Calculated properties

1. BaAg2Si (P63/mmc): PBEsol atomic volume 25 Å3/atom
2. BiSeI (P21/m): r²SCAN+D4 atomic volume 36 Å3/atom; vs experiment: BiSeI (Pnma): volume = 32.34 Å³/atom (293 K, diffraction)
3. PtPdSi (No. 38), +3% uniaxial strain along [100]: PBEsol atomic volume 14 Å3/atom
4. PtNi6Au (No. 123): PBEsol atomic volume 12 Å3/atom
5. Ta3MoN2 (No. 156), +1.5% biaxial strain in the (0001) plane: HISS+SOC atomic volume 13 Å3/atom
6. Rb2AgF5 (P4/mmm), -0.5% uniaxial strain along [100]: PET-OMat-S (machine-learned potential) atomic volume 21 Å3/atom
7. Y3Co2Zn4 (P-6): r²SCAN+rVV10 atomic volume 18 Å3/atom
8. Ga7P5As2 (I-4m2): MACE-MPA-0+D3(BJ) (machine-learned potential) atomic volume 21 Å3/atom
9. Re6CoNi (P-6m2): r²SCAN atomic volume 14 Å3/atom
10. Lu2Si2Se7 (C2/m): BLYP+D3 atomic volume 28 Å3/atom
11. Ba3Sc2Bi4 (No. 12), +0.75% biaxial strain in the (100) plane: PET-MAD-S 1.6+D3(BJ) (machine-learned potential) atomic volume 39 Å3/atom
12. Ca2Y3TiO8 (No. 8): MACE-MPA-0 (machine-learned potential) atomic volume 14 Å3/atom
13. In3Sb2As (No. 139), -0.8% uniaxial strain along [110]: r²SCAN atomic volume 26 Å3/atom
14. Ag9Al5Si (No. 146): r²SCAN+rVV10 atomic volume 18 Å3/atom
15. BeCd6Te7 (No. 146): r²SCAN-L atomic volume 33 Å3/atom
16. Ta7V (No. 47), +1.6% biaxial strain in the (100) plane: r²SCAN atomic volume 18 Å3/atom
17. Cr3Mo3Si2 (No. 148), +1% uniaxial strain along [1-100]: PBEsol atomic volume 13 Å3/atom
18. PbI2 (No. 62): PBEsol atomic volume 37 Å3/atom; vs experiment: PbI2 (R-3m): volume = 41.84 Å³/atom (diffraction)
19. ZrSi3C4 (No. 38): sX-LDA atomic volume 12 Å3/atom
20. Ga3Al2As4Sb (Cm): PET-OMat-S (machine-learned potential) atomic volume 25 Å3/atom
21. Fe6SiN2 (P-31m), at 15 GPa: PBEsol atomic volume 10 Å3/atom
22. NiZnAs (No. 129): r²SCAN atomic volume 14 Å3/atom
23. BaMgPb (No. 129): SCAN atomic volume 34 Å3/atom
24. Cr2CN (No. 59): OFR2 atomic volume 8 Å3/atom
25. Y2Pt4ZnGa3 (P-4m2), -1.2% uniaxial strain along [110]: PBEsol atomic volume 18 Å3/atom
26. tetragonal YC2 (No. 139): HISS atomic volume 14 Å3/atom; vs experiment: volume = 13.95 Å³/atom (diffraction)
27. LaCoGe (No. 129): PBEsol atomic volume 20 Å3/atom; vs experiment: volume = 20.60 Å³/atom (diffraction)
28. MnFe3Co2Pd4 (Pmm2): r²SCAN atomic volume 13 Å3/atom
29. Pt3AgCu4 (No. 25), -3% uniaxial strain along [010]: r²SCAN atomic volume 14 Å3/atom
30. Lu2Cu2SrPbSe6 (No. 38): r²SCAN+rVV10 atomic volume 23 Å3/atom
31. SnPb4S2Te3 (I4mm), -0.8% biaxial strain in the (001) plane: r²SCAN atomic volume 31 Å3/atom
32. C6H11F6N2P (No. 14), at 2 GPa: PET-OMat-S+D3(BJ) (machine-learned potential) atomic volume 9 Å3/atom; vs experiment: C6H11F6N2P (P21/c) at ambient pressure: volume = 9.88 Å³/atom (173 K, diffraction)